Task: estimate the PBEsol result for zinc-blende Si0.5Ge0.5 (under biaxial strain of +1% in the (001) plane, other dimensions fixed) (remark: without LO-TO splitting).
Answer: highest phonon wavenumber at q = 0 (without LO–TO splitting) 399 cm⁻¹
Experimentally, Si0.5Ge0.5 (diamond-type random alloy, Fd-3m) has a highest zone-centre phonon of 490 cm⁻¹ (film, 300 K, Raman scattering).

Q: What does PBEsol give for rhombohedral YInGa2O6 (space group R3) (remark: without LO-TO splitting)?
A: The highest phonon wavenumber at q = 0 (without LO–TO splitting) is 621 cm⁻¹.

Task: estimate the PBE+D3(BJ) result for monoclinic ordered In0.75Ga0.25Se (space group Cm) ([010] axis strained uniaxially by +2.4%) (remark: without LO-TO splitting).
Answer: highest phonon wavenumber at q = 0 (without LO–TO splitting) 250 cm⁻¹

Q: What does MACE-MPA-0 (machine-learned potential) give for BAl3Sb2As2 (space group Amm2) (remark: without LO-TO splitting)?
A: The highest phonon wavenumber at q = 0 (without LO–TO splitting) is 387 cm⁻¹.

Q: What does r²SCAN+D4 give for α-LiAlO2 (space group R-3m) (remark: doubtful; without LO-TO splitting)?
A: The highest phonon wavenumber at q = 0 (without LO–TO splitting) is 743 cm⁻¹.

Q: What does PET-OMat-S (machine-learned potential) give for HfZr5N6 (space group Pmmm) (remark: without LO-TO splitting)?
A: The highest phonon wavenumber at q = 0 (without LO–TO splitting) is 498 cm⁻¹.

Q: What does SevenNet-l3i5 (machine-learned potential) give for trigonal TlIn2P3 (space group P3m1) (remark: without LO-TO splitting)?
A: The highest phonon wavenumber at q = 0 (without LO–TO splitting) is 327 cm⁻¹.

Q: What does PBE+D3 give for a two-dimensional (2D) nanosheet of ordered Mg0.5Cd0.5Cl2 (remark: without LO-TO splitting)?
A: The highest phonon wavenumber at q = 0 (without LO–TO splitting) is 340 cm⁻¹.